Computed values

Compound	Space group	System	Functional	Remark	Result	expt.
hydrogen-passivated Si(111) surface with one H per outermost Si atom	-	surface Si atom (bonded to 3 Si, and to Mo of the adsorbate; level with the adsorbate-free surface's top heavy atom) beside the adsorbed product of the step Si-H* + MoO2Cl2 → Si-MoO2Cl* + HCl, coverage 0.87 per nm²	r2SCAN ΔSCF on r2SCAN+rVV10 geometries	its lab check passed, but had no case like this; the product may have lower forms	core-level Si 2p3/2 binding energy (from the vacuum level of the adsorbate-free surface, calibrated to one measured line) 103.99 eV; core-level Si 2p3/2 binding-energy shift (relative to the substrate's own line) 0.00 eV; initial-state part of the Si 2p3/2 shift (relative to the substrate's own line) -0.05 eV; final-state (screening) part of the Si 2p3/2 shift (relative to the substrate's own line) 0.05 eV	-
post-reaction complex in the gas-phase reaction of HN(CH$_3$)$_2$ with Si(OCH$_3$)(OSiH$_3$)$_3$ to give Si(OH)(OSiH$_3$)$_3$ and N(CH$_3$)$_3$	-	singlet; second reactant: a molecular model of a methoxy group; surface modeled: silica	ωB97X-D3(BJ)	-	entropy at 298 K and 1 bar relative to the separated reactants -186.8 J/(mol K); total Hirshfeld charge on the first reactant's atoms 0.22 e	-
substitutional Ni at the Al site 2.7 Å below the Al-terminated γ-TiAl(110) surface	-	indices of the four-atom cell	RPBE on rescaled rev-vdW-DF2 geometries	the same calculation in rev-vdW-DF2 missed its lab check on pure metals	substitution energy (Ni taken from ferromagnetic solid Ni, Al returned to solid Al) 0.25 eV; segregation energy (from the like site 5.5 Å deep, negative if this site is favored) -0.08 eV	-
gold–mercury neutral-atom pair in isolation	-	lowest electronic state found, head-on collision, by centre-of-mass energy	scalar-relativistic Hartree-Fock	not checked against measurements	distance of closest approach (at 1000 eV) 0.799 Å; distance of closest approach (at 3000 eV) 0.600 Å	-
gaseous ZrCl(NMe2)2	-	name: chlorobis(dimethylamido)zirconium	ωB97M-V//ωB97X-D3(BJ)	-	Zr 4d share of the extra electron's orbital in the relaxed anion 56 %; Zr 5s share of the extra electron's orbital in the relaxed anion 37 %; share of the extra electron's orbital in the relaxed anion that lies outside the free atoms' occupied shells 4 %; root-mean-square radius of the extra electron's orbital in the relaxed anion 2.3 Å	-
Mg at the Σ3 (112)[1-10] symmetric tilt grain boundary in fcc Rh	-	one solute atom per 0.71 nm²	PBEsol	the same calculation in r2SCAN missed its lab check	segregation energy from a substitutional site in bulk Rh (negative if bound) (most stable site) -0.23 eV	-
layered hexagonal (held flat) ZnO with uncompensated vacancies on 6.25% of the O sites	-	stress-free, Zn48O45 cell	r2SCAN	not checked against measurements	energy relative to the wurtzite phase 130.9 meV per formula unit	-
YRh2Si2	I4/mmm	-	r2SCAN	-	lattice constant a 4.0409 Å; lattice constant c 9.9516 Å	a = 4.018, c = 9.897 Å (powder, X-ray diffraction)
amorphous gallium zinc oxide with an atomic Ga:Zn ratio of 1:5	-	Zn atom (neighbours O at 1.91, 1.92 and 1.97 Å; nearest metal Ga at 2.76 Å; 1.77 Å from the defect) at an O vacancy (charge +1; the missing O was bonded to 2 Ga and 1 Zn; nearest metals Ga at 1.6 Å, Zn at 1.8 Å, Ga at 2.1 Å, Zn at 3.4 Å and Zn at 3.4 Å)	HSE06 on r2SCAN geometries	a learned potential made the glass; this form is never the stable one in HSE06	net s spin on the atom (in its PAW sphere) 0.016 electrons; net p spin on the atom (in its PAW sphere) 0.041 electrons; net d spin on the atom (in its PAW sphere) 0.024 electrons	-
the reaction Al(N(CH3)2)* + H* → Al* + HN(CH3)2* on Al/Ni-terminated NiAl(110)	-	-	rev-vdW-DF2	this method missed its lab check; the saddle is only one stage's, and another may be higher; DFT didn't follow the whole path	activation barrier from the separately adsorbed reactants 1.31 eV	-
bare Ru(0001)	-	reaction Hf(OtBu)4 → Hf(OtBu)3* + OtBu* (Hf(OtBu)4 = tetrakis(tert-butoxo)hafnium) at a full inhibitor layer of acetylacetone (enol) (bound by Hacac → C5H7O2* + ½ H2; 2.5 per nm²), 1.57 nm² cell, gas at 10 Pa	transition-state theory on rev-vdW-DF2//r2SCAN+rVV10	not checked against measurements; an unconfirmed saddle; the inhibitors move aside, over an unknown barrier; with estimated vibrations	log10 of the rate constant of the reaction from the adsorbed state in s⁻¹ (250 °C) -12.2	-
bare C54-phase TiSi$_2$(001)	-	reaction MoO2Br2 → MoO2* + Br* + Br* (in which further bonds part too), 1.57 nm² cell, gas at 10 Pa	transition-state theory on rev-vdW-DF2//r2SCAN+rVV10	this method missed its lab check on sticking probabilities; a lower path may exist; includes a rearrangement of the surface; its electronic state is in doubt; other bonds change too; the slab has a lower form	log10 of the net rate per site in s⁻¹, ignoring competing reactions (150 °C) 4.2; log10 of the net rate per site in s⁻¹, ignoring competing reactions (250 °C) 4.1; log10 of the net rate per site in s⁻¹, ignoring competing reactions (350 °C) 4.1; log10 of the net rate per site in s⁻¹, ignoring competing reactions (450 °C) 4.0	-
monoclinic HfO$_2$	-	interstitial H atom adjacent to substitutional Sn on the Hf site (H$_\text{i}$–Sn$_\text{Hf}$), charge +1, C1 symmetry, local vibrational mode: the highest of 2, mainly a stretch of O-H	PBEsol at r2SCAN's lattice	-	harmonic wavenumber 3305 cm-1	-
amorphous InGaZnO_x (In/Ga/Zn molar ratio 3/1/2)	-	In atom (bonded to 5 O at 2.10 to 2.28 Å), defect-free, quenched sample 5	LAK on r2SCAN geometries	such values missed their lab check, which had only other elements; a learned potential made the glass	quadrupole coupling C_Q of ¹¹⁵In -128 MHz	-
Al2O3	-	recoiling O atom, corundum structure, bonded to 4 Al, 190-atom cell at 0 K, kicked about 3° off the line of one of its bonds, away from that neighbour, 45° from pointing at a bonded neighbour, 60° from the c axis, on a line that passes 1.0 Å from the O atom 4.5 Å ahead, one trajectory after a recoil of 35.7 eV	HSE06 on r2SCAN geometries	not checked against measurements	energy stored in the relaxed damage 11.40 eV	-
non-polar orthorhombic (Pbcn) HfO2 with La on 6.25% of the cation sites and compensating vacancies on 1.56% of the O sites, with the dopants filling adjacent cation planes in turn, normal to the polar phase's c axis	-	stress-free, Hf30La2O63 cell	r2SCAN+rVV10	not checked against measurements	shortest edge of the pseudocubic cell 4.963 Å; middle edge of the pseudocubic cell 5.213 Å; longest edge of the pseudocubic cell 5.666 Å	-